At the evGW0@r2SCAN level, CsLiZrF6 (P312, trigonal) ((0001) plane strained biaxially by -3%) shows a calculated minimum direct energy gap of 11.02 eV. At the r2SCANh level, Hf2Zr2S5Se3 (Pm) (+4.5% shear strain between [100] and [010]) shows a calculated minimum direct energy gap of 1.315 eV. According to LAK, KLaHf2O6 (Fm-3m, cubic) has a calculated minimum direct energy gap of 3.564 eV. At the hybrid DFT (HSE06) level, CuAg3Cd2Ge2S2Te6 (P1, triclinic) (pressurized to 4 GPa) shows a calculated minimum direct energy gap of 1.026 eV. According to DD-r2SCANH, MgZnSSe (Pm, monoclinic) has a calculated minimum direct energy gap of 3.755 eV. According to HSE06+D3(BJ), GaAlSe3 (Cmc2_1, orthorhombic) ((010) plane strained biaxially by +2.4%) has a calculated minimum direct energy gap of 2.307 eV. At the DD-r2SCANH level, C6H12Bi2O8 (P-1, triclinic) shows a calculated minimum direct energy gap of 4.659 eV. At the DFT (PBEsol) level, MgAg2SiTe4 (I-42m, tetragonal) (-0.5% strain applied along the [110] axis) shows a calculated minimum direct energy gap of 0.543 eV. According to DFT (r2SCAN), ordered Mg0.5Cd0.5S (P-3m1, trigonal) has a calculated minimum direct energy gap of 2.102 eV. According to PBEsol+D3(BJ), NOIF4 (I4cm) (at 1 GPa) has a calculated minimum direct energy gap of 0.885 eV. According to CAM-B3LYP, Na2ZnSiSe4 (I-4, tetragonal) (pressurized to 2 GPa) has a calculated minimum direct energy gap of 5.951 eV. At the TPSSh level, silica (P2_12_12_1, orthorhombic) ((010) plane strained biaxially by +2%) shows a calculated minimum direct energy gap of 7.016 eV. As measured, unstrained SiO2 (P42/mnm) has an optical gap of 8.75 eV (single crystal, 290 K, optical absorption threshold).